First-principles data

- GeSi2C2 (#160): rev-vdW-DF2 formation energy 0.26 eV per atom
- BiCoV10Sb4 (#97): GGA-PBE lattice constant a 10.11 Å, lattice constant c 5.049 Å
- Mo2Ti2CN (#119), at 6 GPa: PET-OMat-S (machine-learned potential) volume 12.3 Å³ per atom
- corundum-type Ta2Mg4O9: SevenNet-0 (machine-learned potential) formation energy -2.87 eV per atom
- niobium phosphide (#187), on the lattice of MoP: GGA-PBEsol elastic constant C13 257.9 GPa, elastic constant C33 553.2 GPa, elastic constant C44 267.6 GPa, Poisson's ratio (Hill average) 0.301, longitudinal speed of sound in a polycrystal 8.036 km/s, transverse speed of sound in a polycrystal 4.284 km/s
- Tl3AsS3 (#160), +1% biaxial strain in the (11-20) plane: HSE06@PBE calculated smallest direct gap 1.361 eV
- NaAgCl2 (P3m1): TPSS mean electron effective mass 0.41 electron masses
- CoMnMoSc (#99): PET-OMat-S (machine-learned potential) elastic constant C44 52.51 GPa, Poisson's ratio (Hill average) 0.294, longitudinal speed of sound in a polycrystal 5.544 km/s, transverse speed of sound in a polycrystal 2.992 km/s, elastic Debye temperature 409.0 K
- ZrHfSrBaO6 (#47): GGA-PBEsol formation energy -3.43 eV per atom
- tin selenide, atomically thin sheet, -1% biaxial strain in its plane: HSE06@PBE electron affinity 3.13 eV
- indium (#166): PET-OMat-S (machine-learned potential) volume 28.1 Å³ per atom [experiment: In (I4/mmm): volume 25.49 Å³/atom (diffraction)]
- Li2AsPS6 (#8), +1% biaxial strain in the (100) plane: r2SCAN meta-GGA mean electron effective mass 2.30 electron masses